First-principles data

As measured, unstrained TiO2 (rutile, P42/mnm) has a band gap of 3.05 eV (298 K).
Q: What does DFT-PBE give for rutile titania in P42/mnm (-1.5% biaxial strain parallel to (100))?
A: The calculated band gap is 1.95 eV.

Task: estimate the GLLB-SC result for CdHg5S6 in P1.
Answer: hole mass (harmonic mean over directions) 1.487 m_e

Q: What does DFT-PBEsol give for RhNi5Al6 in P4/mmm?
A: The formation energy is -0.74 eV per atom.

Q: What does DFT-PBE give for ordered W0.25Mo0.75 in R-3m (+2.4% strain along the [1-100] axis, no transverse cell relaxation)?
A: The calculated band gap is 0.00 eV.

Measurements on Ge (Fd-3m) find a volume of 22.64 Å³/atom (298 K, diffraction).
Task: estimate the DFT-PBE result for diamond-cubic Ge in Fd-3m.
Answer: volume 24.0 Å³ per atom

Q: What does MACE-MPA-0 (machine-learned potential) give for Ta2WGeSi4 in Pmm2?
A: The formation energy is 0.02 eV per atom.

Q: What does DFT-PBEsol give for rhombohedral BiAlO3 in R3c?
A: The volume is 11.0 Å³ per atom.

Task: estimate the RPBE result for MnFePt2 in I-4m2 (remark: not the ground state).
Answer: calculated band gap 0.00 eV

Q: What does MACE-MPA-0 (machine-learned potential) give for Sr3NbTi2O9 in P4/mmm (-3% biaxial strain in the (001) plane)?
A: The volume is 12.3 Å³ per atom.

Task: estimate the DFT-r2SCAN result for NbMoN2 in P-6m2 (at 2.5 gigapascals).
Answer: density of states within about 0.2 eV of the Fermi level 0.382 states/eV per atom

Task: estimate the MACE-MPA-0 (machine-learned potential) result for RuWCN in P63mc.
Answer: formation energy 0.11 eV per atom

Q: What does DFT-PBEsol give for a sheet of HfNI (+1% biaxial strain in its plane) (remark: without LO-TO splitting)?
A: The highest zone-center phonon frequency is 651 cm⁻¹.